Computed values

1. YCo4Ga8 (I4/mmm): DFT-HSE06 electronic density of states near the Fermi level (within about 0.4 eV) 0.394 states/eV per atom
2. LaPdSb2 (P4/nmm), (100) surface, 6.7 Å film: DFT-r2SCAN WF 4.0 eV
3. Lu$_{2}$O$_{7}$Si$_{2}$ (#92), neutral vacancy on the oxygen sublattice (V$_\text{O}$) (site 4 of 4), 44-atom supercell: DD-RSH-CAM theoretical largest energy gap near the Fermi level 5.765 eV, theoretical E$_{LUMO}$ − E$_{HOMO}$ 5.765 eV [experiment: undoped Lu2O7Si2 (C2/m): optical gap = 7.15 eV (10 K, exciton peak in synchrotron VUV luminescence excitation)]
4. Br$_{3}$CsMn (#194), (10$\bar{1}$0) surface plane, 6.5 Å thin film: DFT-HSE06 (remark: not the ground state) magnetic moment per atom 1.0 μ_B/atom
5. Zr3AlC2 MAX phase (P63/mmc), Ru substituting for Al, 1 in 6: DFT-r2SCAN substitution energy 1.1 eV
6. MgSn2As2, (11-20) film, about 8 Å thick (on the ordered crystal's own axes), with Ge for the outermost Sn: DFT-HSE06 theoretical electronic band gap 0.3 eV
7. Ge$_{2}$MgRu$_{2}$ (#139), osmium substitutional on ruthenium (Os$_\text{Ru}$), 1 in every 10 substituted: WC electronic density of states near the Fermi level (within about 0.4 eV) 0.379 states/eV per atom
8. keatite (O$_{2}$Si), gallium substitutional on silicon (Ga$_\text{Si}$) (site 1 of 2), 1 in every 12 substituted: revTPSS M$_{tot}$ per cell 1 μB, maximum atom-resolved spin moment 0.138 μB
9. AuSnBi (P3m1), (11-20) surface, 8.4 Å film: DFT-HSE06 WF 4.3 eV
10. Mn6CN2 (P-31m), neutral V_{Mn}, 27 atoms/cell: WC electronic density of states near the Fermi level (within about 0.4 eV) 0.777 states/eV per atom, near-E$_{F}$ spin polarization 7.58 %, M$_{tot}$ per cell 34.95 μB, maximum atom-resolved spin moment 2.558 μB
11. BaBiCdF, (100)-cut slab, thickness t ≈ 9 Å (ordered-cell indices), P substitution at the outermost Bi sites: AM05 valence band maximum below the vacuum level 2.1 eV
12. Ni2Zr2Ge3 (Cmcm), (010) surface, 8.5 Å film: DFT-PBEsol electronic density of states near the Fermi level (within about 0.2 eV) 0.709 states/eV per atom
13. Hf$_{5}$N$_{4}$ (#166), titanium substitutional on hafnium (Ti$_\text{Hf}$) (site 1 of 3), 1 in every 20 substituted: DFT-HSE06 electronic density of states near the Fermi level (within about 0.4 eV) 0.363 states/eV per atom
14. Cl$_{6}$KNa$_{2}$Sb (#146), neutral chlorine self-interstitial (Cl$_\text{i}$), relative to the pure elements, supercell of 30 atoms: DFT-r2SCAN (remark: doubtful: it includes the strain energy of another functional's geometry) energy of formation 0.5 eV
15. MnO$_{6}$Y$_{2}$Zn (#12): r²SCAN-L maximum atom-resolved spin moment 2.688 μB
16. Cd3ZnSTe3 (Amm2), neutral Zn-on-Cd antisite (next to 1 S and 3 Te), 32-atom cell, from the pure elements: r²SCAN+SOC (remark: doubtful: it includes the strain energy of another functional's geometry) energy of formation 0.1 eV
17. AlC$_{3}$Hf$_{2}$Ta$_{2}$ (#194): DFT-PBEsol electronic density of states near the Fermi level (within about 0.4 eV) 0.250 states/eV per atom, polycrystalline shear modulus in the Voigt-Reuss-Hill approximation 161.7 GPa, VRH-averaged elastic modulus E 388.8 GPa, C$_{11}$ 433.6 GPa, C$_{12}$ 99.71 GPa, C$_{13}$ 128.0 GPa
18. Ag$_{2}$GeTe$_{3}$ (#9), (010) surface plane, 13.3 Å thin film: DFT-PBEsol theoretical direct gap E$_{g}$,dir 0.369 eV
19. Au2AgCuIn (R3m), (11-20) surface, 8.9 Å film: DFT-PBEsol (remark: doubtful) electronic density of states near the Fermi level (within about 0.2 eV) 0.323 states/eV per atom
20. scheelite-type MoO$_{4}$Sr (#88), hydrogen substitutional on oxygen (H$_\text{O}$), dopant: H, 6.25%: DFT-r2SCAN M$_{tot}$ per cell 1 μB
21. Zr2TiGa2 (P4/mbm), (100) surface, 10.5 Å film: DFT-HSE06 magnetic moment per atom 0.5 μ_B/atom
22. AlBiMg$_{2}$O$_{6}$ (#146), neutral vacancy on the bismuth sublattice (V$_\text{Bi}$), 40-atom supercell: DFT-r2SCAN average outward relaxation of the first-neighbor shell around the defect 0.182 Å, maximum change in position of a host atom 0.268 Å
23. HfMn$_{2}$O$_{8}$W (#65), (010) surface plane, 3.5 Å thin film: PBEsol+SOC (remark: not the ground state; doubtful: it includes the strain energy of another functional's geometry) E$_{surf}$ 0.5 J m⁻²
24. C$_{2}$Mg (#136), (100) surface plane, 15.7 Å thin film: DFT-r2SCAN E$_{surf}$ 1.2 J m⁻²
25. Ag$_{4}$BiSb (#216), neutral interstitial nitrogen atom (N$_\text{i}$), 24-atom supercell: DFT-HSE06 electronic density of states near the Fermi level (within about 0.4 eV) 0.297 states/eV per atom
26. BRh$_{6}$Ti$_{2}$ (#225), (111) surface plane, 13.5 Å thin film: HISS theoretical electronic band gap 0.0 eV
27. HfNb$_{2}$Ni$_{4}$Si$_{8}$Ta (#107): DFT-PBEsol formation enthalpy -0.6 eV atom⁻¹
28. rutile HfO2 (P42/mnm): DFT-PBEsol atomic volume 12 Å3/atom [experiment: HfO2 (P21/c): volume = 11.53 Å³/atom (diffraction)]
29. In$_{2}$Pt$_{3}$ (#194), bismuth substitutional on indium (Bi$_\text{In}$) (site 3 of 3), 1 in every 16 substituted: r²SCAN+rVV10 electronic density of states near the Fermi level (within about 0.4 eV) 0.238 states/eV per atom
30. Al$_{8}$Cu$_{2}$IrRu (#89), neutral vacancy on the iridium sublattice (V$_\text{Ir}$), 48-atom supercell: DFT-r2SCAN average outward relaxation of the first-neighbor shell around the defect -0.039 Å, maximum change in position of a host atom 0.271 Å
31. Bi3Se3O (P63/m), (0001) surface, 9.0 Å film: GAM WF 3.9 eV
32. Ti4InSiC2 (P-6m2), (11-20) surface, 4.6 Å film: DFT-HSE06 (remark: doubtful: it includes the strain energy of another functional's geometry) E$_{surf}$ 2.4 J m⁻²